Simulation summary

When AlPS₂Se₂ (space group P1, triclinic) is calculated with DFT-r2SCAN, the bulk modulus is 25 GPa.

When NaAlI₄ (sodium tetraiodoaluminate) (space group I4̄, tetragonal) is calculated with DFT-r2SCAN, the average volume per atom is 47.5 Å³/atom. Experimentally, NaAlI4 (Pnma) has a volume of 41.29 Å³/atom (diffraction).

We ran DFT-r2SCAN on LiZn₃ (space group P6₃/mmc, hexagonal) and found that its electron-phonon resistivity at 300 K is 6.8 μΩ-cm.

We ran PBEsol+DMFT on Zr₂RuSi₂ (space group P4/mbm, tetragonal) and found that its computed band-gap energy is 0.00 eV.

We ran DFT-HSE06 on BaCdGa (space group P6₃/mmc, hexagonal) and found that its DOS within ~0.2 eV of EF is 0.567 states/eV per atom, its shear modulus (VRH average) is 18.22 GPa, its Young's modulus (Voigt–Reuss–Hill average) is 45.45 GPa, its single-crystal elastic constant C11 is 68.51 GPa, its single-crystal elastic constant C12 is 24.06 GPa and its single-crystal elastic constant C13 is 18.90 GPa.

When Zr₂PtS₆ (space group P3̄m1, trigonal) is calculated with r2SCAN+D3(BJ), the E_f is -1.42 eV/atom.

We ran DFT-PBEsol on Cu2GeSe3 (space group Cmc21) (remark: without LO-TO splitting) and found that its highest Γ-point phonon frequency is 271 cm^-1.

When HgTe (mercury telluride) (space group F4̄3m, cubic) (+0.5% biaxial strain in the (110) plane) is calculated with PET-OMat-S (machine-learned potential), the mean phonon thermal conductivity κph at a temperature of 300 K is 1.665 W/(m·K) and the isotropic average of the lattice thermal conductivity tensor at 300 K in the absence of isotopic disorder is 1.669 W/(m·K). Measurements on HgTe (F-43m) find a thermal conductivity of 2 W/(m K) (298 K, undoped).

When Al2PAs (space group P-4m2) (+1.2% uniaxial strain along [001]) is calculated with GFN1-xTB (tight binding), the strain energy is 0.588 meV atom⁻¹ and the axial stress under uniaxial loading (tensile positive) is 0.740 GPa.

We ran r2SCAN+D3(BJ) on Sn₂S₃Se (space group P1̄, triclinic) and found that its average volume per atom is 24.2 Å³/atom.

When MgZn₂SSe₂ (space group Cm, monoclinic) is calculated with DFT-r2SCAN, the D_calc is 4.202 g/cm³, the average distance from each atom to its closest neighbor is 2.401 Å, the unit-cell parameter a is 13.30 Å, the b-axis length is 3.994 Å, the cell length c is 5.667 Å and the lattice parameter β (conventional cell) is 115.0 °.

We ran MS-B86bl on Cu₃VO₃Te (space group R3m, rhombohedral) and found that its average volume per atom is 17.4 Å³/atom.

We ran HSEsol on alpha-GeTe (space group R3m) (+3.6% shear strain between [11-20] and [1-100]) and found that its computed band-gap energy is 0.42 eV. In experiments on unstrained GeTe (R3m), the optical gap is 0.5 eV.

When LuZrSbO₆ (space group P312, trigonal) is calculated with vdW-DF2, the shear modulus (VRH average) is 70.60 GPa, the Young's modulus (Voigt–Reuss–Hill average) is 180.6 GPa, the single-crystal elastic constant C11 is 264.3 GPa, the single-crystal elastic constant C12 is 116.6 GPa and the single-crystal elastic constant C13 is 90.27 GPa.

We ran DFT (LDA) on Cd₄Zn₂Se₃STe₂ (space group C2, monoclinic) and found that its hole effective mass (harmonic mean over directions) is 0.139 m0.

When Cu₂HgTiSSe₃ (space group Cm, monoclinic) is calculated with PET-MAD-S 1.6 (machine-learned potential), the shear modulus (VRH average) is 16.09 GPa, the Young's modulus (Voigt–Reuss–Hill average) is 44.57 GPa, the Poisson's ratio from the Hill-averaged bulk and shear moduli is 0.385, the vL (polycrystal) is 3.813 km/s, the polycrystalline shear wave velocity is 1.647 km/s and the Debye temperature from elastic constants is 196.1 K.

When Cd₃Zn₂SeTe₄ (space group R3m, rhombohedral) is calculated with PET-OMat-S (machine-learned potential), the E_f is -0.48 eV/atom.

We ran DFT-HSE06 on Cu₂CdSnSSe₃ (space group Cm, monoclinic) (+2% uniaxial strain along [010]) and found that its average volume per atom is 24.1 Å³/atom.

When LiK2AgO2 (space group I4/mmm) is calculated with v2-sregTM, the CBM effective mass is 1.01 m0.

We ran r2SCAN+SOC on WCu2Ag (space group P4/mmm) (on the lattice of WPd2Ag) and found that its DOS within ~0.2 eV of EF is 0.529 states/eV per atom and its average band velocity magnitude at EF is 4.427 10⁵ m/s.

We ran PET-OMat-S (machine-learned potential) on Ge₃SeTe₂ (space group Immm, orthorhombic) and found that its shear modulus (VRH average) is 29.20 GPa, its Young's modulus (Voigt–Reuss–Hill average) is 72.23 GPa, its Poisson's ratio from the Hill-averaged bulk and shear moduli is 0.237, its vL (polycrystal) is 3.769 km/s, its polycrystalline shear wave velocity is 2.214 km/s and its Debye temperature from elastic constants is 247.8 K.

When MgZr₂Al (space group P4/mmm, tetragonal) is calculated with DFT-PBEsol, the average volume per atom is 20.3 Å³/atom.

We ran DFT-r2SCAN on TaVCN (space group Imm2, orthorhombic) and found that its electron-phonon resistivity at 300 K is 69.6 μΩ-cm.

When ZrPb (space group Cmcm) is calculated with DFT-r2SCAN, the lowest zone-center optical phonon frequency (negative if imaginary) is 31.09 cm^-1.

We ran r2SCAN+D3(BJ) on As2Se3 (space group P-3m1) and found that its lowest zone-center optical phonon frequency (negative if imaginary) is 53.83 cm^-1.

When Cd₄MnSe₂Te₃ (space group Imm2, orthorhombic) is calculated with PET-OMat-S (machine-learned potential) (remark: not the ground state; without LO-TO splitting), the highest Γ-point phonon frequency is 190 cm^-1.

When Rb₄H₃I (space group Pm3̄m, cubic) is calculated with DFT-PBEsol, the average volume per atom is 36.7 Å³/atom.

When HfNiSi₂ (space group P4/nmm, tetragonal) is calculated with DFT-PBEsol, the lowest zone-center optical phonon frequency (negative if imaginary) is 110.4 cm^-1, the phonon-limited in-plane resistivity ρab at 300 K is 17.81 μΩ-cm, the c-axis ρe-ph at 300 K is 31.89 μΩ-cm, the electron-phonon coupling constant λ is 0.297 and the electron mean free path λ (300 K) is 6.910 nm.

When VGe₃S₈ (space group Immm, orthorhombic) is calculated with MACE-MPA-0 (machine-learned potential) (remark: not the ground state), the E_f is -0.18 eV/atom.

We ran DFT-PBEsol on RbHS (rubidium hydrosulfide) (space group Cmc2₁, orthorhombic) (at 3 GPa) and found that its average volume per atom is 20.9 Å³/atom.

When Ti₆SeO₅ (space group P6̄2m, hexagonal) (+2% biaxial strain in the (10-10) plane) is calculated with GFN1-xTB (tight binding), the average volume per atom is 11.9 Å³/atom.

We ran PET-OMat-S (machine-learned potential) on Zr3InN (space group Pm-3m) and found that its E_f is -0.91 eV/atom.